{"formula": "TaNbN2", "sg": "P-6", "xc": "DFT (PBEsol)", "a [angstrom]": 5.185, "c-axis lattice parameter [angstrom]": 5.780, "calculated density [g/cm^3]": 11.17, "mean nearest-neighbor separation [angstrom]": 2.073, "shortest Nb–neighbor distance in the first coordination shell [angstrom]": 2.154, "longest center-to-vertex distance in the Nb coordination polyhedron [angstrom]": 2.160}
{"formula": "CdHgSTe", "sg": "P2", "case": "+3% biaxial strain parallel to (100)", "xc": "DFT (PBE)", "a [angstrom]": 7.612, "length of lattice vector b [angstrom]": 4.473, "c-axis lattice parameter [angstrom]": 10.33, "calculated density [g/cm^3]": 6.698, "mean nearest-neighbor separation [angstrom]": 2.650, "shortest Cd–neighbor distance in the first coordination shell [angstrom]": 2.548}
{"formula": "W3Cu", "sg": "Cmmm", "case": "at p = 4.5 GPa", "xc": "DFT (r2SCAN)", "a [angstrom]": 3.212, "length of lattice vector b [angstrom]": 4.289, "c-axis lattice parameter [angstrom]": 8.564, "calculated density [g/cm^3]": 17.31, "mean nearest-neighbor separation [angstrom]": 2.621, "Cu-site bond length averaged over the 14 nearest neighbours [angstrom]": 2.815}
{"formula": "GeZrO3", "sg": "I4/m", "xc": "rev-vdW-DF2", "a [angstrom]": 12.79, "c-axis lattice parameter [angstrom]": 3.898, "calculated density [g/cm^3]": 4.411, "mean nearest-neighbor separation [angstrom]": 1.929, "shortest Zr–neighbor distance in the first coordination shell [angstrom]": 1.941, "longest center-to-vertex distance in the Zr coordination polyhedron [angstrom]": 2.056}
{"formula": "Rb2Co3O4", "sg": "C2/c", "xc": "PBE+U", "a [angstrom]": 15.44, "length of lattice vector b [angstrom]": 6.580, "c-axis lattice parameter [angstrom]": 5.802, "β angle of the conventional unit cell [degrees]": 101.6}
{"formula": "Sr2LaTaAs4", "sg": "C2/m", "case": "under uniaxial strain of +1% in the [010] direction", "xc": "DFT (PBE)", "a [angstrom]": 14.43, "length of lattice vector b [angstrom]": 4.162, "c-axis lattice parameter [angstrom]": 7.248, "calculated density [g/cm^3]": 6.160, "mean nearest-neighbor separation [angstrom]": 2.839, "shortest Sr–neighbor distance in the first coordination shell [angstrom]": 3.095}
{"formula": "B1 RbCl", "xc": "DFT (PBEsol)", "a [angstrom]": 6.544, "calculated density [g/cm^3]": 2.866, "mean nearest-neighbor separation [angstrom]": 3.272, "shortest Rb–neighbor distance in the first coordination shell [angstrom]": 3.272, "longest center-to-vertex distance in the Rb coordination polyhedron [angstrom]": 3.272, "measured": "a = 6.54 Å (rock salt, 298 K), density 2.82 g/cm³ (298 K)"}
{"formula": "PdCuSn8", "sg": "C222", "xc": "DFT (PBE)", "remark": "doubtful: the k-mesh, or the interpolation on it, may be too coarse", "a [angstrom]": 6.497, "length of lattice vector b [angstrom]": 11.83}
{"formula": "PbCdSeTe", "sg": "R3m", "case": "+3% uniaxial strain along [11-20]", "xc": "DFT (r2SCAN)", "a [angstrom]": 4.333, "c-axis lattice parameter [angstrom]": 20.97, "calculated density [g/cm^3]": 7.544, "mean nearest-neighbor separation [angstrom]": 2.945, "shortest Pb–neighbor distance in the first coordination shell [angstrom]": 3.078, "longest center-to-vertex distance in the Pb coordination polyhedron [angstrom]": 3.239}
{"formula": "L10 TiGa", "case": "+0.8% biaxial strain parallel to (001)", "xc": "DFT (PBEsol)", "a [angstrom]": 2.798, "c-axis lattice parameter [angstrom]": 3.887, "calculated density [g/cm^3]": 6.416, "mean nearest-neighbor separation [angstrom]": 2.773, "shortest Ga–neighbor distance in the first coordination shell [angstrom]": 2.773, "longest center-to-vertex distance in the Ga coordination polyhedron [angstrom]": 2.798}
{"formula": "Ba3Ni4Ge12Si4", "sg": "I4/mmm", "xc": "DFT (PBE)", "a [angstrom]": 6.281, "c-axis lattice parameter [angstrom]": 22.91}
{"formula": "SnWO5", "sg": "Pm", "xc": "DFT (PBEsol)", "a [angstrom]": 3.795, "length of lattice vector b [angstrom]": 3.777, "c-axis lattice parameter [angstrom]": 6.730, "calculated density [g/cm^3]": 6.650, "mean nearest-neighbor separation [angstrom]": 1.897, "β angle of the conventional unit cell [degrees]": 98.03}
{"formula": "NaLaHfSnO6", "sg": "I-4", "case": "under uniaxial strain of -0.8% in the [110] direction", "xc": "DFT (r2SCAN)", "a [angstrom]": 5.625, "c-axis lattice parameter [angstrom]": 8.200, "calculated density [g/cm^3]": 7.106, "mean nearest-neighbor separation [angstrom]": 2.145, "shortest La–neighbor distance in the first coordination shell [angstrom]": 2.464, "longest center-to-vertex distance in the La coordination polyhedron [angstrom]": 2.464}
{"formula": "GaBN2", "sg": "P-6m2", "xc": "r²SCAN+rVV10", "a [angstrom]": 2.930, "c-axis lattice parameter [angstrom]": 6.400, "calculated density [g/cm^3]": 3.789, "mean nearest-neighbor separation [angstrom]": 1.691}
{"formula": "MnNiPI", "sg": "P3m1", "xc": "DFT (PBE)", "a [angstrom]": 3.617, "c-axis lattice parameter [angstrom]": 6.549, "calculated density [g/cm^3]": 6.077, "mean nearest-neighbor separation [angstrom]": 2.474}
{"formula": "Hf3Nb3C4", "sg": "P3m1", "case": "at p = 5 GPa", "xc": "DFT (r2SCAN)", "a [angstrom]": 3.202, "c-axis lattice parameter [angstrom]": 15.62, "calculated density [g/cm^3]": 10.32, "mean nearest-neighbor separation [angstrom]": 2.191}
{"formula": "TaOS", "sg": "Cmmm", "case": "at p = 8 GPa", "xc": "DFT (PBE)", "a [angstrom]": 6.684, "length of lattice vector b [angstrom]": 8.465, "c-axis lattice parameter [angstrom]": 3.173, "calculated density [g/cm^3]": 8.474, "mean nearest-neighbor separation [angstrom]": 2.166, "shortest Ta–neighbor distance in the first coordination shell [angstrom]": 2.036}
{"formula": "InGaSeTe", "sg": "R3m", "xc": "PBE+D3(BJ)", "a [angstrom]": 4.059, "c-axis lattice parameter [angstrom]": 24.85, "calculated density [g/cm^3]": 5.494, "mean nearest-neighbor separation [angstrom]": 2.646, "shortest Se–neighbor distance in the first coordination shell [angstrom]": 2.670, "longest center-to-vertex distance in the Se coordination polyhedron [angstrom]": 2.670}
{"formula": "Sr2TiRuO6", "sg": "I4/m", "case": "-0.8% biaxial strain parallel to (001)", "xc": "DFT (PBEsol)", "a [angstrom]": 5.458, "c-axis lattice parameter [angstrom]": 7.834, "calculated density [g/cm^3]": 5.980, "mean nearest-neighbor separation [angstrom]": 2.077, "lattice strain Δd/d0 of the (001) planes [%]": 0.601}
{"formula": "Cu3TaSe4", "sg": "P-43m", "xc": "DFT (PBEsol)", "a [angstrom]": 5.602, "calculated density [g/cm^3]": 6.495, "mean nearest-neighbor separation [angstrom]": 2.434, "measured": "a = 5.661 Å (single crystal, 298 K, single-crystal X-ray diffraction)"}
{"formula": "SnGeCO", "sg": "R3m", "xc": "DFT (PBEsol)", "a [angstrom]": 3.680, "c-axis lattice parameter [angstrom]": 14.94, "calculated density [g/cm^3]": 6.239, "mean nearest-neighbor separation [angstrom]": 2.074}
{"formula": "Sr2V2Ir4Ge3", "sg": "Cmcm", "xc": "DFT (PBE)", "a [angstrom]": 10.29, "length of lattice vector b [angstrom]": 7.582, "c-axis lattice parameter [angstrom]": 11.46}
{"formula": "DyFeAs3", "sg": "C2/m", "xc": "DFT (PBE)", "a [angstrom]": 11.07, "length of lattice vector b [angstrom]": 4.230, "c-axis lattice parameter [angstrom]": 8.438, "β angle of the conventional unit cell [degrees]": 108.0}
{"formula": "ordered InP0.5As0.5", "sg": "P3m1", "case": "P3m1 atomic arrangement with 17% mixed pairs", "xc": "DFT (PBEsol)", "a [angstrom]": 4.223, "c-axis lattice parameter [angstrom]": 20.71, "calculated density [g/cm^3]": 5.224, "mean nearest-neighbor separation [angstrom]": 2.573}